DFT-r2SCAN gives In3Rh2 (P-3m1, #164) a theoretical band gap of 0.0 eV.
DFT-HSE06 gives BaO12Sr3Ti4 (I4mm, #107) a theoretical band gap of 3.4 eV. In the lab, Ba0.25Sr0.75TiO3 (alloy, Pm-3m) shows a band gap of 3.4 eV (film, UV-vis spectrophotometry).
DFT-HSE06 gives In2AsP (P-4m2) a theoretical band gap of 0.8 eV.
DFT-HSE06 gives N2O3Ti3 (Cmcm, #63) a theoretical band gap of 2.8 eV.
DFT-r2SCAN gives Ca3Ga3N5 (P-1) a theoretical band gap of 2.2 eV.
DFT-HSE06 gives Ge3SnTe4 (R3m, #160) a theoretical band gap of 0.2 eV.
DFT-r2SCAN predicts that Co4H (P-3m1) has a theoretical band gap of 0.0 eV.
DFT-HSE06 predicts that Ga3AlP4 (I-42m) has a theoretical band gap of 2.3 eV.
DFT-HSE06 gives AsBeNa (P6_3/mmc, #194) a theoretical band gap of 2.0 eV.
DD-RSH-CAM with spin-orbit coupling gives Sr2MgWO6 (I4/m) a theoretical band gap of 5.8 eV. In experiments on Sr2MgWO6 (I4/m), the optical gap is 3.6 eV (at room temperature, from the onset of optical absorption).
DFT-r2SCAN gives BiO5Sb (P2_12_12_1, #19) a theoretical band gap of 0.9 eV.
DFT-HSE06 gives tetragonal rutile O2Sn a theoretical band gap of 2.9 eV. When O2Sn (P42/mnm) is measured, the band gap is 3.3 eV (powder, diffuse-reflectance absorption edge).
DD-r2SCANH with spin-orbit coupling predicts that lanarkite (O5Pb2S) has a theoretical band gap of 5.2 eV.
DFT-HSE06 predicts that CdMg4Te5 (P3m1, #156) has a theoretical band gap of 2.4 eV.
DD-r2SCANH with spin-orbit coupling gives ScTe5 (P-1) a theoretical band gap of 0.7 eV.
DFT-HSE06 predicts that BaFe2O4 (Cmc21) has a theoretical band gap of 4.7 eV.